Simulation summary

formula	space group	case	theory	computed smallest direct gap [eV]	expt.
trigonal LiAlTe₂	P-3m1	-	HSE06	1.909	-
monoclinic InAl₂N₃	Cc	-	HSE06	3.284	-
rhombohedral In₃Al₂As₅	R3m	-	r2SCAN+D3(BJ)-ATM	0.720	-
AuS2Cl	C2221	-	r2SCAN+D4	1.217	-
ZrGeO4	Cmmm	+1.5% biaxial strain in the (001) plane	r2SCAN	1.937	-
rhombohedral MgZnSSe	R3m	-	HSEsol	2.609	-
orthorhombic YTaN₂O	Pmc2₁	keeping the LaTaN₂O lattice	HISS+SOC	3.380	unstrained YTaN2O (alloy, Pnma): band gap = 2.1 eV (diffuse reflectance)
monoclinic In₂SeS	Cm	uniaxial strain ∥ [010]: +2%	HSE06+D3(BJ)	2.001	-
triclinic C₂INO	P-1	keeping the C₂BrNO lattice	HSE06+D3	3.200	-
trigonal Th₂N₂Se	P-3m1	uniaxial strain ∥ [1-100]: +1%	HSE06	2.455	-
antifluorite Mg₂Si	-	applied [001]–[110] shear of +1.5%	LDA	1.924	unstrained Mg2Si (Fm-3m): smallest direct gap = 2.17 eV
monoclinic Ca₃AsF₃	P2₁/m	-	LDA	0.421	-
rhombohedral Ca₂SSe	R-3m	uniaxial strain ∥ [0001]: -1.5%	LDA	2.804	-
hexagonal RbIn₂TlSe₄	P-6m2	-	HSE06	1.703	-
anatase-type ZrO₂	-	(110) biaxial strain, ε = -1.2%	CAM-B3LYP	8.957	unstrained ZrO2 (monoclinic, P21/c): smallest direct gap = 5.3 eV (electron energy loss spectroscopy)
trigonal Zn₂SeCl₂	P-3m1	keeping the Zn₂SCl₂ lattice	M06-SX	2.763	-
monoclinic Cs₂Li₃H₅	C2/m	-	r2SCAN	3.547	-
monoclinic Na₂Hf₂O₅	C2/m	-	HSE06	5.076	-
wolframite-type MgMoO₄	P2/c	under an applied pressure of 4 GPa	BLYP	2.306	MgMoO4 (C2/m) at ambient pressure: band gap = 4.97 eV (single crystal, optical absorption edge)
tetragonal Mg₂SeTe	P4/mmm	-	MGGAC	2.108	-
tetragonal PbSi₄C₅	I-4	-	r2SCAN	2.788	-
hexagonal HfSe₂	P6₃mc	-	LDA	1.215	HfSe2 (1T, P-3m1): smallest direct gap = 2.02 eV (reflectivity)
cubic Ba₂YAuO₆	Fm-3m	-	AM05	1.693	-
monoclinic ScPO₄	P2₁/c	-	evGW0@r2SCAN	5.968	-